Simulation summary

When hcp Cd (-2.25% strain along [11-20], no Poisson relaxation) is calculated with rSCAN, the average DOS within approximately ±0.2 eV of the Fermi level is 0.260 states/eV per atom, the elastic strain energy is 3.664 meV per atom and the longitudinal stress in uniaxial tension (+) or compression (−) is -2.306 GPa.

We ran GGA-PBEsol on Mg5SSeTe3 [R3m] and found that its E_form is -0.98 eV per atom.

We ran r2SCAN+rVV10 on Cs2SrMnBr6 [Fm-3m, #225] and found that its maximum atom-resolved spin moment is 4.591 μB.

We ran HSE06 hybrid DFT on cristobalite-type AlPO4 [I-4] (+2.25% uniaxial strain along [100]) and found that its atomic volume is 16.4 Å3/atom. Experiment gives unstrained AlPO4 (P3221) a volume of 12.88 Å³/atom (298 K, diffraction).

When AlGeSi6 [R3] (on the lattice of SnGeSi6) is calculated with GFN1-xTB (tight binding), the computed band gap is 0.00 eV.

When YRh2PtB [P4/mmm, #123] is calculated with SCAN, the E_form is -0.96 eV per atom.

We ran GGA-PBEsol on cubic LaFeO3 [Pm-3m] and found that its magnetic moment is 0.53 μB/atom. Experimentally, LaFeO3 (orthorhombic perovskite, Pnma) has a saturation moment per atom of 0.0088 μB (single crystal, in a saturating field, weak ferromagnetic moment of canted antiferromagnet, bulk).

We ran HSE06 hybrid DFT on CoAl3 [P4/mmm, #123] and found that its average DOS within approximately ±0.2 eV of the Fermi level is 0.305 states/eV per atom, its average vF is 7.896 10⁵ m/s, its elastic stiffness c11 is 277.3 GPa, its elastic stiffness c12 is 55.47 GPa, its elastic stiffness c13 is 48.55 GPa and its elastic stiffness c33 is 172.8 GPa.

When Ca2Ga4SO7 [R3m, #160] is calculated with r2SCAN+D3(BJ)-ATM, the lowest optical-branch frequency at the BZ center (negative for an imaginary mode) is 59.06 cm⁻¹, the direction-averaged optical dielectric constant is 4.131, the zero-frequency electronic refractive index (directional average) is 2.033 and the double refraction (ne − no) is 0.026.

When ordered In0.625Al0.375P [R3m, #160] is calculated with GGA-PBEsol, the atomic volume is 23.5 Å3/atom.

We ran r2SCAN meta-GGA on Ag2B2TeS2Se [C2, #5] ((001)-plane biaxial strain: +2.4%) and found that its lowest optical-branch frequency at the BZ center (negative for an imaginary mode) is 32.13 cm⁻¹, its direction-averaged optical dielectric constant is 8.299 and its zero-frequency electronic refractive index (directional average) is 2.881.

When ThOHBr [R-3m, #166] is calculated with DFT-LDA, the E_form is -2.55 eV per atom.

We ran HSE06 hybrid DFT on CaY2Au3 [P4/mmm] and found that its average DOS within approximately ±0.2 eV of the Fermi level is 0.522 states/eV per atom.

When CuSiP2 [I-42d, #122] (at the lattice parameters of CuGeP2) is calculated with r2SCAN meta-GGA, the average DOS within approximately ±0.2 eV of the Fermi level is 0.563 states/eV per atom.

When W2Co [Cmmm, #65] is calculated with GGA-PBEsol, the average DOS within approximately ±0.2 eV of the Fermi level is 0.933 states/eV per atom.

We ran HSE06 hybrid DFT on antiperovskite Ca3AuN (+2.4% strain along [001], no Poisson relaxation) and found that its computed band gap is 0.00 eV.